crystal	symmetry	case	experiment	theory	atomic volume [Å³ per atom]
Sc3Ag2Zn	P4/mmm	-	-	hybrid DFT (HSE06)	19.8
YFI2	P63/mmc	+1.5% biaxial strain in the (11-20) plane	-	rVV10	29.0
orthorhombic SrMg2Ti2O7	#44	external pressure of 4 GPa	-	r2SCAN+rVV10	10.7
ε-Bi2O3	-	-3% equibiaxial strain in (100)	unstrained Bi2O3 (Pccn): volume 17.62 Å³/atom (293 K, diffraction)	hybrid DFT (HSE06)	19.1